{"compound": "CrB-type ScSi", "space_group": "Cmcm", "system": "at 2.5 GPa", "method": "DFT (r2SCAN)", "lowest optical-branch frequency at the BZ center (negative for an imaginary mode) [cm^-1]": 197.1}
{"compound": "ScAgPb", "space_group": "F-43m", "method": "TM", "formation energy per atom [eV/atom]": -0.20}
{"compound": "Ag3BiS4", "space_group": "I-42m", "method": "rev-vdW-DF2", "atomic volume [Å3/atom]": 25.5}
{"compound": "AlIrF6", "space_group": "R-3", "method": "mBEEF", "remark": "doubtful", "hole effective mass mh* harmonically averaged over directions [m_e]": 7.678}
{"compound": "TiCuAl2", "space_group": "P4/mmm", "method": "HISS", "lowest optical-branch frequency at the BZ center (negative for an imaginary mode) [cm^-1]": 164.7}
{"compound": "antiperovskite Y3InC", "method": "PET-OMAD-S (machine-learned potential)", "isotropic aggregate VP [km/s]": 5.332, "polycrystalline shear wave velocity [km/s]": 3.304, "Debye temperature ΘD from the average sound velocity [K]": 381.2}
{"compound": "A15 Nb3Rh", "method": "HSE12+SOC", "remark": "without LO-TO splitting", "highest Γ-point phonon frequency [cm^-1]": 332}
{"compound": "NaZnCl3", "space_group": "Cmc21", "method": "DFT (LDA)", "remark": "doubtful: it includes the strain energy of another functional's geometry", "formation energy per atom [eV/atom]": -1.55}
{"compound": "Sc2InN3", "space_group": "P2/m", "method": "DFT (r2SCAN)", "formation energy per atom [eV/atom]": -1.42}
{"compound": "TiRuGe", "space_group": "P-6m2", "method": "DFT (PBEsol)", "Debye temperature ΘD from the average sound velocity [K]": 310.4}
{"compound": "BaMg2SeS2", "space_group": "Immm", "system": "+1.5% uniaxial deformation along [001]", "method": "hybrid DFT (HSE06)", "theoretical Eg [eV]": 2.76}
{"compound": "BaSr3Zn4In4", "space_group": "Pm", "method": "DFT (PBEsol)", "density of states within about 0.4 eV of the Fermi energy [states/eV per atom]": 0.549, "GH [GPa]": 23.02, "VRH-averaged elastic modulus E [GPa]": 57.95, "ω_max(Γ) of the simulation cell [cm^-1]": 156.2, "alloy formation enthalpy from the C2/m parent compounds BaZnIn and SrZnIn [meV atom⁻¹]": 5.070, "ν_VRH": 0.259}
{"compound": "ordered HgS0.8Se0.2", "space_group": "R3m", "method": "revPBE0", "theoretical Eg [eV]": 0.73}
{"compound": "ScBiSb2Se2Te4", "space_group": "Pm", "method": "HSE06+D3(BJ)", "theoretical Eg [eV]": 1.02}
{"compound": "AlBN2", "space_group": "R3m", "system": "+3% biaxial strain in (0001), no Poisson relaxation", "method": "vdW-DF", "theoretical min. direct gap [eV]": 4.300}
{"compound": "K2Na2STe", "space_group": "P4mm", "method": "DFT (r2SCAN)", "remark": "doubtful", "hole effective mass mh* harmonically averaged over directions [m_e]": 0.894}
{"compound": "Pd2Ni3Sn2", "space_group": "R-3m", "method": "DFT (PBEsol)", "formation energy per atom [eV/atom]": -0.27}
{"compound": "ordered Cs0.5Na0.5I", "space_group": "P4/nmm", "method": "DFT (PBEsol)", "remark": "doubtful", "hole effective mass mh* harmonically averaged over directions [m_e]": 0.877}
{"compound": "HfTi2SiC4", "space_group": "P3m1", "system": "biaxial ε∥ = +0.8%, (0001) plane", "method": "PET-OMat-S+D3(BJ) (machine-learned potential)", "atomic volume [Å3/atom]": 12.9}
{"compound": "Rb2Mg2PBi", "space_group": "P4mm", "system": "using the K2Mg2PBi cell parameters", "method": "B3PW91", "theoretical Eg [eV]": 1.94}
{"compound": "NbH", "space_group": "Cccm", "method": "vdW-DF3-opt2", "formation energy per atom [eV/atom]": -0.27}
{"compound": "RuB", "space_group": "P6_3/mmc", "method": "MN15-L", "density of states within about 0.2 eV of the Fermi energy [states/eV per atom]": 0.232, "avg. Fermi velocity vF [10⁵ m/s]": 7.336}
{"compound": "ordered Mg0.5Zn0.5Pt3", "space_group": "Fm-3m", "method": "DFT (r2SCAN)", "theoretical Eg [eV]": 0.00}
{"compound": "BaNb2O6", "space_group": "Pbam", "experimental value": "BaNb2O6 (P21/c): volume = 13.86 Å³/atom (diffraction)", "method": "PBE0-1/3", "atomic volume [Å3/atom]": 13.7}
{"compound": "In4AsBi3", "space_group": "R3m", "system": "using the Ga4AsBi3 cell parameters", "method": "SevenNet-l3i5 (machine-learned potential)", "remark": "without LO-TO splitting", "highest Γ-point phonon frequency [cm^-1]": 215}
{"compound": "MgCd3SeS3", "space_group": "Amm2", "method": "DFT (r2SCAN)", "conduction-band effective mass [m_e]": 0.17}
{"compound": "NaIrSe2", "space_group": "P-3m1", "method": "WC", "theoretical min. direct gap [eV]": 0.843}
{"compound": "CaRhCoP2", "space_group": "I-4m2", "method": "hybrid DFT (HSE06)", "formation energy per atom [eV/atom]": -0.95}
{"compound": "RuCu4Al5", "space_group": "P4/m", "method": "DFT (r2SCAN)", "mass per unit volume [g/cm3]": 6.282, "nearest-neighbor distance averaged over all atoms [angstrom]": 2.555, "lattice parameter along the a axis [angstrom]": 6.530, "lattice constant c [angstrom]": 3.038, "average Ru-site bond length (8 nearest neighbors) [angstrom]": 2.555}
{"compound": "MgPb2S2Se", "space_group": "I4/mmm", "method": "DFT (PBEsol)", "formation energy per atom [eV/atom]": -0.77}
{"compound": "TaTi2Mo3Al2", "space_group": "C2", "method": "DFT (PBEsol)", "density of states within about 0.2 eV of the Fermi energy [states/eV per atom]": 1.152, "GH [GPa]": 69.27, "VRH-averaged elastic modulus E [GPa]": 184.6, "ν_VRH": 0.333, "isotropic aggregate VP [km/s]": 5.785, "polycrystalline shear wave velocity [km/s]": 2.898}
{"compound": "BaMgAg2Te2F2", "space_group": "P4mm", "method": "DFT (r2SCAN)", "theoretical Eg [eV]": 0.71}